manganese ruthenium niobium oxide (Mn2RuNbO6) in R3; PW91 (remark: not the ground state; doubtful: it includes the strain energy of another functional's geometry); heat of formation: -1.65 eV per atom
NiAs-type cobalt monoarsenide; r2SCAN; volume per atom: 13.4 A^3/atom; vs measured: CoAs (Cmcm): volume = 13.43 Å³/atom (diffraction)
Zr6BSnSi in P-62c; PBEsol; volume per atom: 19.2 A^3/atom
cadmium indium aluminum oxide (CdInAlO4) in Imma; PBE; electron band mass: 0.22 m_e